Calculated properties

AlNbTi2 (space group Cmcm); r2SCAN; formation energy: -0.30 eV/atom
AgSn2Te3 (space group P-3m1), (01-12) surface, slab: large; the study of adsorption in HSE06+D4 (starting from r²SCAN+rVV10's structures); adsorption energy of CO by HSE06+D4: -0.19 eV
(01-11) Ga2CaH2 surface (space group P-3m1); r2SCAN; work function: 3.98 eV
(001) Au7Pd5 surface (space group C2/m); RPBE; adsorption energy of CO by RPBE: -1.21 eV; adsorption energy of COOH by RPBE: -0.33 eV; adsorption energy of CO less that of COOH by RPBE: -0.88 eV
stannite Cu2HgGeS4 (space group I-42m); r2SCAN; volume: 19.9 Å³/atom; vs expt.: volume 19.84 Å³/atom (diffraction)
(10-14) Mo15Se19 surface (space group R-3c); r2SCAN; adsorption energy of H by r2SCAN: 0.15 eV; adsorption energy of S by r2SCAN: -0.03 eV; adsorption energy of H less that of S by r2SCAN: 0.18 eV
scheelite-type MoCaO4 (space group I4_1/a); DD-r²SCANH with spin-orbit coupling; calculated band gap: 6.34 eV; vs expt.: band gap 3.79 eV (tetragonal scheelite, powder, UV-vis diffuse reflectance)
LaNiAsO (space group P4/nmm), (102) surface; PET-MAD, on structures that it relaxed and DFT didn't (remark: on (102), next to Ni); barrier to splitting gaseous H2 by a learned potential, which relaxed the structures: 0.49 eV; barrier to splitting adsorbed H2 by a learned potential, which relaxed the structures: 0.59 eV; transition-state energy for splitting H2 by a learned potential, which relaxed the structures: 0.49 eV; energy of H2's fragments side by side by a learned potential, which relaxed the structures: 0.47 eV
HfMgCl6 (space group P-31c); r²SCAN+U, scaled to measurement; energy of Mn²⁺'s emission from r2SCAN+U: 1.86 eV
La5Te4I (space group R-3m); r2SCAN; volume: 34.2 Å³/atom
ZnLaCsTe3 (space group Cmcm); an optimally tuned hybrid (PBE-based); tuned share of exact exchange at short range: 37.4 %; spread of the Wannier function that it's tuned on: 3.41 Å²
ZrSc3O (space group Pm-3m); PBEsol; net magnetic moment: 0.00 μB/atom
La4Rh3Au (space group Pmm2); r2SCAN; formation energy: -0.80 eV/atom
vacancy-ordered double perovskite SnRb2Br6 (space group Fm-3m); HSE06; calculated band gap: 2.24 eV
Al6Co5Mn (space group Cmmm); r2SCAN; energy of the cheapest swap of two unlike atoms: 0.09 eV
MnGe2Se4 (space group Pnma), (011) surface; r2SCAN; surface energy: 0.30 J/m2
Heusler AlAu2Sc, compare: mixture; PBEsol against the same mixture relaxed again; energy in PBEsol above the mixture of its competing phases: 1 meV per atom
(20-21) ScTe surface (space group P6_3/mmc); r2SCAN; surface energy: 0.63 J/m2
Ca2V2O7 (space group P-1); a fit to the RPA's screening (on r²SCAN's bands); inverse range of the screening: 1.38 Å⁻¹
ZnPd23Sb12Te12 (space group R3); r2SCAN; bulk modulus: 105 GPa
Ca3Pt3Ga (space group Cmcm); revTPSS; volume: 21.7 Å³/atom
pilsenite (Bi4Te3) (space group R-3m); r2SCAN; net magnetic moment: 0.00 μB/atom
ZrMgN2 (space group R-3m), neutral vacancy on the nitrogen sublattice (VN), N-rich; r2SCAN; formation energy: 3.74 eV
CoFe4B2P (space group I4/mcm); r2SCAN; energy of the cheapest swap of two unlike atoms: -0.30 eV